Calculated properties

| formula | symmetry | case | theory | remark | result | experiment |
|---|---|---|---|---|---|---|
| Ag₃Mg | - | slab model of the (0001) surface, around 7 Å in thickness | PBEsol | - | unit cell dimension a 5.756 Å; mean nearest-neighbor separation 2.869 Å; geometric thickness (center to center of the outermost atoms) 4.876 Å | - |
| Y3Sc7 | - | (100) film, about 8 Å thick ({110} on the underlying cubic axes), with Hf for the outermost Sc | HSE06 | - | computed bandgap 0.0 eV | - |
| Ba₃SSe₂ | P-3m1, #164 | point defect N_S, on 1 of 4 sublattice sites | LDA | doubtful: it includes the strain energy of another functional's geometry | substitution energy E_sub 4.7 eV | - |
| Ga₆PAs₃Sb₂ | C222, #21 | point defect V_Sb⁰, supercell size: 24 atoms | r2SCAN | - | mean outward NN displacement Δr around the defect -0.195 Å; maximum displacement of a host atom from its unrelaxed position 0.740 Å | - |
| Au₂Ni₄Si₇ | - | slab model of the (001) surface, t ≈ 8 Å, outermost Ni atoms replaced with Co | TM | - | DOS near EF (about ±0.2 eV) 0.583 states/eV per atom | - |
| Au₄RuSc₅ | P4/mmm, #123 | (110)-oriented surface, d_slab = 9.3 Å | SevenNet-l3i5 (machine-learned potential) | - | surface energy per unit area 0.9 J m⁻² | - |
| Cd₇S₄Se₃ | R3m, #160 | - | PBEsol | - | unit cell dimension a 4.194 Å; lattice constant c 72.03 Å | - |
| ordered In₀.₇₅Al₀.₂₅As | Cm, #8 | - | N12 | - | computed electronic gap between occupied and empty levels 0.000 eV | - |
| CrWV₃ | C2/m, #12 | (001)-oriented surface, d_slab = 17.5 Å | HSE06 | - | computed bandgap 0.0 eV | - |
| Cr₃B₂ | P4/mbm, #127 | point defect Hᵢ⁰, supercell size: 30 atoms | HISS | - | DOS near EF (about ±0.4 eV) 0.404 states/eV per atom | - |
| Hf5NiSb3 | P63/mcm | - | r2SCAN | - | unit cell dimension a 8.531 Å; lattice constant c 5.699 Å | a = 8.469, c = 5.715 Å (Hf5Sn3Cu type) |
| strontium scandate | Cmcm, #63 | point defect Lu_Sc, on 1 of 12 sublattice sites | r2SCAN | - | substitution energy E_sub 0.2 eV | - |
| orthorhombic bismuth manganite | - | - | r2SCAN | - | average volume per atom 12 Å^3/atom | - |
| GaCuLaCa | F-43m, #216 | (110)-oriented surface, d_slab = 7.7 Å | PBEsol | - | surface energy per unit area 0.9 J m⁻² | - |
| Rh₃Pu | Pm-3m, #221 | (111)-oriented surface, d_slab = 6.8 Å | PBEsol | - | surface energy per unit area 2.1 J m⁻² | - |
| WTaSSe₃ | P3m1, #156 | point defect Bi_W (next to 6 Se), on 1 of 6 sublattice sites | r2SCAN+D3(BJ) | - | substitution energy E_sub 4.2 eV | - |
| NbN | I41md | - | r2SCAN | - | unit cell dimension a 2.905 Å; lattice constant c 10.31 Å; mass density 8.168 g cm⁻³; mean nearest-neighbor separation 2.219 Å; shortest interatomic distance d_min 2.219 Å | NbN (cubic, Fm-3m): density 8.36 g/cm³ (theoretical (X-ray) density) |
| Co₂IrW | - | slab model of the (010) surface, ~9 Å thick ({10-10} of the parent hexagonal lattice), outermost Ir replaced by Ni | HSE06 | - | total magnetic moment per atom 0.7 μ_B/atom | - |
| ordered Cd₀.₈Zn₀.₂Se₀.₄Te₀.₆ | Imm2, #44 | (010)-oriented surface, d_slab = 8.8 Å | Stillinger-Weber (force field) | - | surface energy per unit area 0.7 J m⁻² | - |
| strontium pyrovanadate | C2/m, #12 | (110)-oriented surface, d_slab = 11.8 Å | HSE06 | - | computed bandgap 5.1 eV | bulk Sr2V2O7 (P-1): band gap 2.97 eV (powder, UV-visible absorption edge) |
| CuCsF₃ | I4/mcm, #140 | - | HSE03 | - | B0 28 GPa | - |
| ordered In₀.₇₅Al₀.₂₅P₀.₇₅As₀.₂₅ | Cm, #8 | point defect In_P⁰ (site 1 of 2), 32-atom supercell, elemental reference states | r2SCAN+D3(BJ)-ATM | doubtful: it includes the strain energy of another functional's geometry | defect formation energy 3.0 eV | - |
| RhLaGe | C2/m, #12 | (010)-oriented surface, d_slab = 8.8 Å | TM | - | DOS near EF (about ±0.2 eV) 0.791 states/eV per atom | - |
| AlZn₂Ca₅ | Fmmm, #69 | - | PBEsol | - | DOS near EF (about ±0.4 eV) 0.879 states/eV per atom | - |